Computed values

crystal & space group & theory & volume [Å³/atom] & experimental value \\
\hline
Ca3ScGe4 & Pmm2 & r2SCAN & 23 & - \\
Cu₂ZnGe₅P₈ & P4̄ & r2SCAN+rVV10 & 19 & - \\
Y₂Ge₂O₇ & C2/m & r2SCAN+rVV10 & 14 & Y2Ge2O7 (P41212): volume = 13.02 Å³/atom (diffraction) \\
MgAuAl & P4/nmm & r2SCAN & 18 & - \\
Lu2Rh3Al9 & Cmcm & r2SCAN & 16 & - \\
LiInP₂ & P4̄2₁m & r2SCAN+rVV10 & 22 & - \\
Li2Cu9NiGa4S16 & I-42m & r2SCAN & 18 & - \\
MoTc2C2 & P-6m2 & r2SCAN & 11 & - \\